First-principles data

When Zn2SiO4 (willemite, R-3) at ambient pressure is measured, the band gap is 5.4 eV.
Task: estimate the DD-r2SCANH result for zinc orthosilicate phase II (at 2.5 GPa).
Answer: computed Eg (direct) 6.288 eV

Q: What does r2SCAN+D3(BJ) give for C6H7N3OS in P21/c (at 4 GPa)?
A: The computed Eg (direct) is 2.292 eV.

Task: estimate the hybrid DFT (HSE06) result for In3Ga2P2As3 in R3m.
Answer: computed Eg (direct) 0.658 eV

Q: What does DFT (PBEsol) give for CuY2PSe2 in I-4m2?
A: The computed Eg (direct) is 1.115 eV.

Task: estimate the hybrid DFT (HSE06) result for ScBiO4 in Cmmm (+0.5% biaxial strain in the (010) plane).
Answer: computed Eg (direct) 1.781 eV, 50th-percentile optical transition energy 8.505 eV, strain energy Es 0.780 meV atom⁻¹ and average of the two in-plane principal stresses (tension taken as positive) 2.373 GPa

Task: estimate the LAK result for Fr3YLu2S6 in C2/m (at 2 GPa).
Answer: computed Eg (direct) 2.963 eV

Q: What does hybrid DFT (HSE06) give for In3GaAl2P6 in C222?
A: The computed Eg (direct) is 2.283 eV.

Experimentally, ZnTe (P63mc) has a band gap of 2.3 eV (nanostructure, micro-photoluminescence of single nanowires at room temperature). Experimentally, unstrained ZnTe (zincblende, F-43m) has a hole mass of 0.6 m_e.
Task: estimate the HSE12s result for wurtzite zinc telluride in P63mc (+2% uniaxial strain along [11-20]).
Answer: computed Eg (direct) 2.236 eV and directionally averaged hole effective mass (harmonic mean) 0.328 m_e